Simulation summary

GaNi3 [I4/mmm, No. 139] by MS1 -> volume 10.9 Å³ per atom
silicon carbide [P3m1, No. 156], uniaxial [1-100] strain of -2% by PBEsol+D3(BJ) -> hole effective mass mh* harmonically averaged over directions 0.634 m₀ [experiment: unstrained SiC (phase not stated): hole mass = 1 m_e (mean value)]
BiScO4 [Cmmm, No. 65] by HSE06 hybrid DFT -> a 6.720 angstrom, cell parameter along the b axis 6.988 angstrom, lattice constant c 3.271 angstrom, density ρ 6.874 g cm⁻³, mean nearest-neighbour distance 2.080 angstrom, shortest O nearest-neighbour distance 2.045 angstrom
tetragonal CHN [I4mm, No. 107], pressurized to 4 GPa by HSE06+D3 -> volumetric change -25.86 %
Cu2Cr [I4/mmm, No. 139] by DFT (PBEsol) -> magnetic moment per atom 0.00 μ_B/atom
ZnCo4Sc3 [R-3m, No. 166], keeping the Sc3Rh4Zn lattice by HLE17 -> density of states within about 0.2 eV of the Fermi energy 0.511 states/eV per atom
Rb2CaPbBr6 [Fm-3m], on the lattice of Cs2CaPbBr6 by DFT (PBEsol) -> hole effective mass mh* harmonically averaged over directions 1.039 m₀
Ga5N2P2As [Imm2], -1% uniaxial strain along [010] by MACE-MPA-0 (machine-learned potential) -> energy difference ΔE with respect to the unstrained lattice 0.578 meV per atom, uniaxial stress (tension positive) -1.058 GPa
ordered RbMg0.5Hg0.5F3 [Fm-3m, No. 225] by QSGW -> computed band gap 8.34 eV
GaLiC [P63/mmc, No. 194] by HSE06@PBE -> computed band gap 1.90 eV
L10 FeNi, [001]–[110] shear strain: +6.75% by r²SCAN+SOC -> magnetic moment per atom 1.73 μ_B/atom [experiment: unstrained FeNi (alloy, Fm-3m): saturation moment per atom = 1.64 μB (magnetic induction)]
PbH3Br [Cmc21, No. 36], pressurized to 2.5 GPa by r2SCAN meta-GGA (remark: doubtful) -> hole effective mass mh* harmonically averaged over directions 0.891 m₀
Ag5F4I [I4/m, No. 87] by HSE06 hybrid DFT -> a 8.098 angstrom, lattice constant c 5.495 angstrom, density ρ 6.840 g cm⁻³, mean nearest-neighbour distance 2.362 angstrom, shortest I nearest-neighbour distance 2.747 angstrom, longest I bond length in the first coordination shell 2.815 angstrom
Au4Ag [I4/m] by DFT (PBEsol) -> formation enthalpy -0.03 eV atom⁻¹
Cd3Zn3Se5Te [P3m1], -0.8% biaxial strain in the (0001) plane by GLLB-SC -> effective mass of electrons 0.10 m₀
SnMg6O8 [Fm-3m, No. 225], (001)-plane biaxial strain: +1.5%, cell clamped out of plane by r2SCAN meta-GGA -> energy difference ΔE with respect to the unstrained lattice 4.133 meV per atom, ⟨σ∥⟩ (tension positive) 4.566 GPa
Y4Rh2Co2BC [I4/mmm], -1% uniaxial strain along [001] by HSE06 hybrid DFT (remark: doubtful) -> volume 17.9 Å³ per atom
ordered Sn1.5Si1.5N4 [C2, No. 5], uniaxial [001] strain of +1% by r2SCAN meta-GGA -> volume 12.1 Å³ per atom
Hf2Pt2S3Se5 [P3m1] by HSE06+D3 -> computed band gap 0.82 eV
MnPdP [P-62m], spins up-up-down by HSE06 hybrid DFT (remark: doubtful: the result may owe much to the strain of another method's geometry) -> E − E(FM start) 57.60 meV per Mn atom
NiPS3 [C2/m] by rev-vdW-DF2 -> computed band gap 0.36 eV [experiment: band gap = 1.6 eV]
ordered Sr0.5Ca0.5SnO3 [P4/mmm, No. 123] by GW (G₀W₀@HSE06) -> computed Eg^dir 4.222 eV
PtVSe2Te2 [P-3m1, No. 164] by vdW-DF-cx -> computed band gap 0.00 eV
NiW3Ti2 [C2, No. 5], pressurized to 6 GPa by r2SCAN meta-GGA -> volume 15.0 Å³ per atom